{"compound": "FrLiHgS2", "space_group": "I-4m2", "system": "+0.75% shear strain between [110] and [001]", "method": "MS-B86bl", "calculated electronic band gap [eV]": 1.4}
{"compound": "GaAl3As2PSb", "space_group": "Cm", "method": "DFT-r2SCAN", "cell parameter a [Å]": 8.128, "b-axis lattice constant [Å]": 8.135, "cell parameter along the c axis [Å]": 5.744, "calculated density [g/cm^3]": 3.963, "mean NN distance [Å]": 2.451, "conventional-cell β [deg]": 90.05}
{"compound": "gamma-titanium aluminide", "space_group": "P4/mmm, no. 123", "system": "uniaxial strain ∥ [001]: -3%", "method": "HISS", "density of electronic states g(E) within roughly 0.2 eV on either side of the Fermi level [states/eV per atom]": 0.519, "average Fermi velocity [10⁵ m/s]": 5.874, "E(ε) − E(0) [meV per atom]": 6.445, "tension-positive uniaxial stress [GPa]": -3.920}
{"compound": "triclinic ScZn2SbS5O", "space_group": "P1, no. 1", "method": "MACE-MPA-0 (machine-learned potential)", "mean atomic volume [Å^3/atom]": 19}
{"compound": "trigonal Zn8SeTe7", "space_group": "P3m1, no. 156", "system": "(10-10)-plane biaxial strain: -2%", "method": "PET-OMAD-S (machine-learned potential)", "mean atomic volume [Å^3/atom]": 27}
{"compound": "orthorhombic ZrTi5Te4", "space_group": "Cmmm, no. 65", "method": "r²SCAN+D3(BJ)", "mean Ti–neighbor distance (10 nearest neighbors) [Å]": 2.981}
{"compound": "orthorhombic Tl4Au4Se2TeS", "space_group": "Imm2, no. 44", "method": "DFT-HSE06", "mean atomic volume [Å^3/atom]": 31}
{"compound": "monoclinic copper(III) fluoride", "space_group": "C2/m, no. 12", "system": "(001)-plane biaxial strain: -1.6%", "method": "LDA+U", "magnetic moment per atom [Bohr magnetons per atom]": 0.5}
{"compound": "tetragonal Cd3HgTl4Cl4", "space_group": "I-42m, no. 121", "method": "DFT-r2SCAN", "remark": "without LO-TO splitting", "highest Γ-point phonon frequency [cm^-1]": 112}
{"compound": "hexagonal beryllium", "space_group": "P6_3/mmc, no. 194", "method": "DFT-r2SCAN", "mean atomic volume [Å^3/atom]": 8, "measured": "volume = 8.11 Å³/atom (diffraction)"}
{"compound": "cubic Mg6GeO8", "space_group": "Fm-3m, no. 225", "method": "GW (G0W0@HSE06)", "calculated lowest direct bandgap [eV]": 7.514}
{"compound": "orthorhombic Cu2MnZrTe4", "space_group": "Fmm2, no. 42", "method": "DFT-r2SCAN", "electron effective mass m* [m₀]": 0.49}
{"compound": "trigonal Cu3Te2", "space_group": "P-3m1, no. 164", "method": "rMS-RPBEl", "calculated electronic band gap [eV]": 0.0}
{"compound": "MgHf3N", "space_group": "Pm-3m", "method": "LAK", "density of electronic states g(E) within roughly 0.2 eV on either side of the Fermi level [states/eV per atom]": 0.576}
{"compound": "trigonal Ag2CuAl9", "space_group": "P-3m1, no. 164", "method": "EAM (force field)", "Hill-averaged shear modulus G_H [GPa]": 32.56, "E_Hill [GPa]": 88.26, "elastic tensor component C11 [GPa]": 148.9, "elastic tensor component C12 [GPa]": 80.36, "elastic tensor component C13 [GPa]": 75.60, "elastic tensor component C33 [GPa]": 152.9}
{"compound": "InGaAs2", "space_group": "Cm", "system": "-0.75% biaxial strain in the (001) plane", "method": "MACE-MPA-0 (machine-learned potential)", "E(ε) − E(0) [meV per atom]": 0.817, "average in-plane stress (tensile positive) [GPa]": -0.654}
{"compound": "D019 MoIr3", "system": "(0001)-plane biaxial strain: -0.75%", "method": "DFT-HSE06", "calculated electronic band gap [eV]": 0.0}
{"compound": "monoclinic strontium scandate", "space_group": "C2/m, no. 12", "method": "r²SCAN+D3(BJ)", "calculated density [g/cm^3]": 4.114, "mean NN distance [Å]": 2.051, "cell parameter a [Å]": 19.90, "b-axis lattice constant [Å]": 3.459, "cell parameter along the c axis [Å]": 5.665, "conventional-cell β [deg]": 90.29, "measured": "SrSc2O4 (Pnma): density = 4.59 g/cm³"}
{"compound": "tetragonal Y2AlGaO4S2", "space_group": "I4mm, no. 107", "method": "BEEF-vdW", "remark": "doubtful", "hole effective mass m_h* harmonically averaged over directions [m₀]": 0.826}
{"compound": "trigonal In2B4As3N3", "space_group": "P3m1, no. 156", "method": "r²SCAN+SOC", "mean atomic volume [Å^3/atom]": 12}
{"compound": "orthorhombic Mg2Pd2Al", "space_group": "Immm, no. 71", "method": "LAK", "density of electronic states g(E) within roughly 0.2 eV on either side of the Fermi level [states/eV per atom]": 0.355}
{"compound": "Y4AgAl3", "space_group": "I4/mmm", "method": "DFT-HSE06", "mean atomic volume [Å^3/atom]": 24}
{"compound": "trigonal InGa5P5Sb", "space_group": "P3m1, no. 156", "method": "GFN1-xTB (tight binding)", "lowest optical phonon frequency at Γ (imaginary shown as negative) [cm^-1]": 29.04}
{"compound": "monoclinic In2TiF6", "space_group": "C2/m, no. 12", "method": "DFT-HSE06", "calculated electronic band gap [eV]": 2.1}